DFT results

Within PBEsol, monoclinic Sc5InN6 in C2/m (+1% biaxial strain parallel to (100)) is found to have a longest Sc bond length in the first coordination shell of 2.297 Å and an ε⊥ (normal to the (100) plane) of -0.512 %. Within PET-OMat-S (machine-learned potential), HCdSCl in P63mc is found to have a cell volume per atom of 23 Å³ per atom. A sheet of MnBi2Se4 was studied in HSE06, where its maximum atom-resolved spin moment equals 4.475 μ_B. Within PBE+D3, hexagonal InGaTe2 in P-6m2 (remark: without LO-TO splitting) is found to have a highest Γ-point phonon frequency of 275 1/cm. rhombohedral ScInN2 in R-3m was studied in rev-vdW-DF2, where its arithmetic mean of the Voigt and Reuss shear moduli equals 105.7 GPa, its polycrystalline Young's modulus (Hill) equals 266.2 GPa, its elastic stiffness constant C11 equals 367.8 GPa, its elastic stiffness constant C12 equals 106.2 GPa and its elastic stiffness constant C13 equals 93.54 GPa. orthorhombic Mg2CoO3F in Pnma was studied in PBE+U, where its unit-cell edge length a equals 10.11 Å, its b-axis length equals 3.122 Å and its cell length c equals 10.91 Å. Au3In3N2Bi2 in P4mm was studied in PBEsol, where its crystal density equals 11.14 g/cc, its average nearest-neighbor distance equals 2.402 Å, its unit-cell edge length a equals 4.366 Å, its cell length c equals 10.80 Å and its mean bond length between the Au site and its 2 nearest neighbours equals 2.171 Å. hexagonal BaAlGaO3H2 in P-62c was studied in SevenNet-0 (machine-learned potential), where its E_f equals -1.7 eV per atom. Within r2SCAN, AuCu3-type LaSn3 is found to have a cell volume per atom of 28 Å³ per atom. Experimentally, it has a volume of 27.17 Å³/atom (diffraction). monoclinic Ti5C2N3 in C2/m was studied in r2SCAN, where its density of states N(E) averaged over approximately EF ± 0.2 eV equals 0.334 states/eV per atom. A 2D sheet of Ti2S2SeTe was studied in PBEsol, where its theoretical E_gap equals 0.0 eV. Within LDA, cubic SrZrO3 is found to have a theoretical direct band gap of 3.525 eV. tetragonal FeNiZnSn in P4mm was studied in PBEsol, where its magnetic moment per atom equals 0.6 μB per atom. Pt in Fm-3m (+0.8% biaxial strain in the (001) plane) was studied in PBEsol, where its cell volume per atom equals 15 Å³ per atom. In the lab, unstrained Pt (Fm-3m) shows a volume of 15.09 Å³/atom (diffraction). Within LDA, parkerite-type Pd3Bi2Se2 (under biaxial strain of +2% in the (100) plane, other dimensions fixed) is found to have a density of states N(E) averaged over approximately EF ± 0.4 eV of 0.344 states/eV per atom, a ΔE vs. the undeformed cell of 7.970 meV/atom and an average in-plane stress (tensile positive) of 2.887 GPa. VTi2ZrN4 in P2/m (+1% biaxial strain in the (010) plane) was studied in PBEsol, where its density of states N(E) averaged over approximately EF ± 0.2 eV equals 0.447 states/eV per atom, its spin polarization ratio near the Fermi energy equals 0.41 %, its maximum atom-resolved spin moment equals 0.785 μ_B, its ΔE vs. the undeformed cell equals 3.221 meV/atom and its average in-plane stress (tensile positive) equals 5.521 GPa.